crystal & space group & system & method & calculated energy gap [eV] & lab value \\
\hline
gold monochloride & I4₁/amd & - & GW (G0W0@PBEsol) & 2.1 & - \\
Al2PSb & Cm & - & HSE06@PBE & 1.5 & - \\
BaSn₅ & P6/mmm & - & WC & 0.0 & band gap 0 eV (a metal, no gap) \\
B₂CSe & R3m & two-dimensional crystal, 1 layer & HSE06@PBE & 1.5 & - \\
germanium (0001) surface & P6₃/mmc & 7.4 Å film & revPBE & 0.0 & - \\
ordered W₀.₅Mo₀.₅S₂ & C2/m & two-dimensional crystal, 4 layers & PBE+D3(BJ) & 1.0 & W0.5Mo0.5S2 (alloy, P63/mmc): band gap 2.2 eV (1 layer, 300 K, scanning tunnelling spectroscopy) \\
γ-indium(II) selenide & - & two-dimensional crystal, 3 layers & PBE+D3(BJ) & 0.8 & InSe (gamma, layered, R3m): optical gap 1.9 eV (few layers, 2 layers, photoluminescence) \\
TiNbS4 & Cmmm & - & DFT (PBE) & 0.0 & - \\